hexagonal Mn₅Si₃ / rVV10 / cell volume per atom: 11.6 Å³/atom [expt.: volume 12.38 Å³/atom (diffraction)]
tetragonal LaOCl (space group #129) / RPBE / cell volume per atom: 20.9 Å³/atom [expt.: volume 19.46 Å³/atom (diffraction)]
KPb₂Cl₅ (space group #14) / B3LYP / cell volume per atom: 33.4 Å³/atom [expt.: volume 27.44 Å³/atom (diffraction)]
MgBr₂ (space group #164) / rVV10 / cell volume per atom: 27.0 Å³/atom
CdI2-type VCl₂ (space group #164) / GGA-PBE / cell volume per atom: 24.8 Å³/atom
Cs2ZnGe3S8 (space group P21/c) / revTPSS / cell volume per atom: 30.0 Å³/atom [expt.: volume 27.55 Å³/atom (293 K, diffraction)]
ThOTe (space group #129) / HSE (remark: it relaxed far from the starting structure) / cell volume per atom: 24.4 Å³/atom [expt.: volume 21.27 Å³/atom (100 K, diffraction)]
Pb4(BO3)2(SO4) (space group P21/c) / vdW-DF3-opt2 / cell volume per atom: 14.7 Å³/atom [expt.: volume 14.55 Å³/atom (294 K, diffraction)]
TiBr₄ (space group #205) / B3LYP (remark: it relaxed far from the starting structure) / cell volume per atom: 176.3 Å³/atom [expt.: volume 35.67 Å³/atom (diffraction)]
α-Mg₃Bi₂ / r²SCANh / cell volume per atom: 27.7 Å³/atom
La₄FeSb₂S₁₀ (space group #57) / r²SCAN / cell volume per atom: 22.8 Å³/atom [expt.: volume 22.43 Å³/atom (293 K, diffraction)]
magnesiochromite (MgCr₂O₄) / BLYP / cell volume per atom: 10.8 Å³/atom [expt.: volume 10.33 Å³/atom (diffraction)]
K₂EuGeSe₅ (space group #14) / optB88-vdW / cell volume per atom: 28.9 Å³/atom [expt.: volume 29.22 Å³/atom (167 K, diffraction)]
ReCl₃ (space group #166) / PET-OMATPES (a learned potential that was trained on r²SCAN), at its own relaxed structure and not DFT's / cell volume per atom: 27.2 Å³/atom [expt.: volume 26.13 Å³/atom (diffraction)]
tephroite (Mn₂SiO₄) / GGA-PBEsol / cell volume per atom: 11.3 Å³/atom [expt.: volume 11.62 Å³/atom (diffraction)]
tetragonal TbPO₄ / r²SCAN+rVV10 / cell volume per atom: 12.0 Å³/atom [expt.: volume 12.19 Å³/atom (diffraction)]
CrB (space group #63) / MACE-MPA-0 (a learned potential that was trained on PBE), at its own relaxed structure and not DFT's / cell volume per atom: 8.2 Å³/atom [expt.: volume 8.50 Å³/atom (diffraction)]
BiTeI (space group #156) / RPBE (remark: it relaxed far from the starting structure) / cell volume per atom: 52.5 Å³/atom
Ag₂Nb(S₂)(P₂S₆) (space group #62) / LAK / cell volume per atom: 22.6 Å³/atom [expt.: volume 20.92 Å³/atom (diffraction)]
rhombohedral B₄C (space group #166) / revPBE / cell volume per atom: 7.5 Å³/atom
Li₃NiCoMnO₆ (space group #5) / HSEsol / cell volume per atom: 8.1 Å³/atom
gamma-CuI / r²SCAN+rVV10 / cell volume per atom: 26.7 Å³/atom [expt.: volume 29.08 Å³/atom (diffraction)]
Pd₂ZrIn (space group #225) / RPBE / cell volume per atom: 18.6 Å³/atom
chalcopyrite ZnGeAs₂ / AM05 / cell volume per atom: 22.4 Å³/atom [expt.: volume 22.40 Å³/atom (diffraction)]